Si (P-3m1): theory against experiment

### Volume
| source | value | notes |
|---|---|---|
| DFT-r2SCAN | 20.05 Å³/atom | calculated |
| expt. | 23.58 Å³/atom | diffraction |